Calculated properties

Q: What does PET-OMAD-S (machine-learned potential) give for Br3Cd2Cl3Cs2 (P-6m2, no. 187) (+3% isotropic strain within the (10-10) plane)?
A: The atomic volume is 33.3 Å^3/atom.

Q: What does DFT-PBEsol give for MnCr2O4 (Fd-3m) (on the lattice of CuCr2O4)?
A: The net magnetization is 0.14 μB/atom.
In the lab, unstrained MnCr2O4 (spinel, Fd-3m) shows a saturation moment per atom of 0.166 μB.

Q: What does WC give for FeYAsS (P4/nmm) (spins ferromagnetic)?
A: The net magnetization is 0.45 μB/atom.

Task: estimate the DFT-r2SCAN result for C3Ta2W (C2/m, no. 12) (pressure: 5 GPa).
Answer: electronic density of states near the Fermi level (within about 0.4 eV) 0.346 states/eV per atom

Q: What does LAK give for Ag3In3Pb2 (Pmm2, no. 25) (pressure: 4 GPa)?
A: The electronic density of states near the Fermi level (within about 0.2 eV) is 0.341 states/eV per atom.

Task: estimate the DFT (LDA) result for strontium disilicide (P-3m1, no. 164).
Answer: atomic volume 22.3 Å^3/atom
When SrSi2 (P4332) is measured, the volume is 23.26 Å³/atom (diffraction).

Task: estimate the DFT-PBEsol result for Cu5In3O4 (C2, no. 5).
Answer: Voigt–Reuss–Hill shear modulus 6.34 GPa, VRH Young's modulus 17.85 GPa, polycrystalline Poisson's ratio ν (Hill average) 0.408, polycrystalline longitudinal elastic wave velocity vl 2.558 km s⁻¹, shear sound speed (polycrystalline) 1.009 km s⁻¹ and θD from the mean sound velocity 134.7 K

Task: estimate the GFN1-xTB (tight binding) result for B20 cobalt monosilicide (-3% isotropic strain within the (001) plane).
Answer: min. optical phonon freq. at Γ (imag. as negative) 162.1 cm⁻¹

Q: What does DFT-PBE give for nickel oxide (R-3m, no. 166) (+1.5% isotropic strain within the (0001) plane)?
A: The unit-cell edge length a is 3.017 Å, the c-axis lattice parameter is 7.081 Å, the D_calc is 6.666 g/cc, the mean nearest-neighbor separation is 2.104 Å, the shortest O–neighbor distance in the first coordination shell is 2.104 Å and the largest O–ligand distance in the first coordination shell is 2.104 Å.
As measured, unstrained NiO (NaCl type, rhombohedrally distorted, R-3m) has a = 4.18 Å. As measured, unstrained NiO (trigonal, R-3m) has a density of 6.79 g/cm³ (296 K, X-ray density).

Task: estimate the mBJ result for grattarolaite (Fe3PO7) (R3m) (+2.4% biaxial strain in the (0001) plane, other dimensions held) (remark: not the ground state).
Answer: largest on-site spin moment 4.178 Bohr magnetons
Experimentally, Fe3PO7 (R3m) has an ordered moment of 4.14 μB (for Fe, at 4.5 K, by neutron diffraction, on a powder).

Q: What does DFT-HSE06 give for aluminum nitride (P-6m2, no. 187) (pressure: 3 GPa)?
A: The calculated Eg (direct) is 2.774 eV.
As measured, AlN (F-43m) has a smallest direct gap of 5.93 eV (film, spectroscopic ellipsometry).

Task: estimate the SevenNet-l3i5 (machine-learned potential) result for boron phosphide (Fmm2, no. 42) (remark: doubtful: it includes the strain energy of another functional's geometry).
Answer: total-energy difference E − E_P63/mmc 33.32 meV per atom

Q: What does rSCAN give for cadmium carbonate (Pnma, no. 62)?
A: The calculated electronic band gap is 2.89 eV.

Task: estimate the DFT (LDA) result for P3Ta2V (P-6, no. 174).
Answer: electronic density of states near the Fermi level (within about 0.2 eV) 0.490 states/eV per atom

Task: estimate the DFT-PBE result for nickel selenide (P42/mmc, no. 131) (remark: without LO-TO splitting).
Answer: top zone-centre optical mode 306 cm⁻¹

Task: estimate the CHGNet 0.3.0 (machine-learned potential) result for a 2D slab of tantalum disulfide (under an in-plane biaxial strain of +1%).
Answer: min. optical phonon freq. at Γ (imag. as negative) 135.5 cm⁻¹

Task: estimate the SevenNet-l3i5 (machine-learned potential) result for ordered Ge0.5Si0.5S2 (I-4, no. 82) (-1% isotropic strain within the (001) plane).
Answer: atomic volume 24.1 Å^3/atom

Task: estimate the PET-OMAD-S (machine-learned potential) result for Na2In2GeS6 (Cc) (+2.25% uniaxial strain along [100], other dimensions held).
Answer: total energy per atom referenced to zero strain 1.445 meV per atom and applied uniaxial stress (σ > 0 for tension) 0.824 GPa

Task: estimate the DFT-PBE result for iron selenide (R-3m, no. 166) (constrained to the MnSe lattice).
Answer: electronic density of states near the Fermi level (within about 0.4 eV) 1.282 states/eV per atom and largest on-site spin moment 3.167 Bohr magnetons

Q: What does PET-OMat-S (machine-learned potential) give for a 2D slab of HfSe4Ta (under an in-plane biaxial strain of +1.5%)?
A: The min. optical phonon freq. at Γ (imag. as negative) is 64.55 cm⁻¹.

Q: What does GLLB-SC give for orthorhombic perovskite strontium hafnate (Pnma, no. 62)?
A: The calculated electronic band gap is 7.39 eV.
As measured, SrHfO3 (Pnma) has a band gap of 6.1 eV (film, spectroscopic ellipsometry).

Task: estimate the PW91 result for a sheet of Sn2SSe.
Answer: calculated electronic band gap 0.98 eV

Q: What does DFT-PBE give for Ba2ZnAsBi (Ima2) (+2.4% uniaxial strain along [100])?
A: The atomic volume is 35.4 Å^3/atom.

Task: estimate the PBE0@PBE result for Mg2STe3Zn2 (Cm, no. 8).
Answer: calculated Eg (direct) 2.662 eV